DFT results

When orthorhombic NbIr2TiO8 in Cmmm (pressurized to 4 GPa) is calculated with r²SCAN, the density of electronic states g(E) within roughly 0.4 eV on either side of the Fermi level is 0.283 states/eV per atom. When rock-salt hafnium mononitride is calculated with PW91+SOC, the total density of states (TDOS) at EF is 0.310 states/eV per atom and the mean Fermi velocity ⟨vF⟩ is 10.45 10⁵ m/s. As measured, Ir3V (Pm-3m) has a = 3.81 Å (diffraction). When Cu3Au-type Ir3V is calculated with PBEsol, the calculated density is 19.08 g/cc, the mean nearest-neighbour (NN) spacing is 2.683 Å, the unit-cell parameter a is 3.794 Å and the average distance from the V site to its 12 nearest neighbors is 2.683 Å. When YGaAl2N4 in P-42m (-1% uniaxial strain along [001]) is calculated with PBEsol, the volume is 12.4 A^3/atom. We ran LDA+U on monoclinic CuAsBr2I2 in P2/m (pressurized to 1.5 GPa) (remark: doubtful: the gap is so narrow that the bands may be inverted) and found that its conduction-band effective mass is 0.37 m0. We ran PBEsol on GaAl2Sb3 in I-4m2 and found that its hole effective mass mh* harmonically averaged over directions is 0.121 m0, its Voigt–Reuss–Hill shear modulus is 29.59 GPa, its Hill Young's modulus EH is 74.90 GPa, its c11 is 98.06 GPa and its c12 is 22.14 GPa. When CdPtH6 in R-3 is calculated with r²SCAN, the calculated VBM–CBM gap is 1.29 eV. We ran r²SCAN on trigonal VHf2N3 in P-3m1 (under biaxial strain of +2.4% in the (11-20) plane) and found that its density of electronic states g(E) within roughly 0.4 eV on either side of the Fermi level is 0.416 states/eV per atom, its elastic strain energy is 13.06 meV atom⁻¹ and its average in-plane normal stress (+ tensile, − compressive) is 8.737 GPa. When Mg5S3Te2 in R3m is calculated with r²SCAN, the volume is 26.8 A^3/atom. When tetragonal ZrSiN2 in P4/mmm is calculated with PBEsol, the bulk modulus is 205 GPa. We ran MS2 on hexagonal GaBe2N2Cl in P-6m2 (remark: doubtful) and found that its hole effective mass mh* harmonically averaged over directions is 0.763 m0. When Mg2Zn4Se3Te3 in P3m1 is calculated with r²SCAN, the calculated VBM–CBM gap is 1.23 eV.